In the lab, bulk AgGaO2 (R-3m) shows an optical gap of 2.38 eV (optical onset).
Q: What does GGA-PBEsol give for α-AgGaO₂(11-20) (6.0 Å thick)?
A: The calculated Eg is 0.87 eV.

Q: What does MACE-MPA-0 (machine-learned potential) give for LaRu₂P₂ (space group I4/mmm)?
A: The atomic volume is 17.6 Å³ per atom.

Task: estimate the optB86b-vdW result for a neutral Hf vacancy (site 1 of 2) in Hf3ZrO8 (space group Pmm2) (24-atom cell, from the pure elements) (remark: doubtful: it includes the strain energy of another functional's geometry).
Answer: defect formation enthalpy ΔHf 16.70 eV

Q: What does LDA give for Pd substituting for Ni (next to 8 Ni and 4 Pt) in FePt2Ni5 (space group P4/mmm) (20% Pd)?
A: The DOS within ~0.4 eV of EF is 1.299 states/eV per atom, the degree of spin polarisation around EF is -27.56 %, the net spin magnetic moment per cell is 5.922 μ_B and the largest atomic spin magnetic moment is 2.779 μ_B.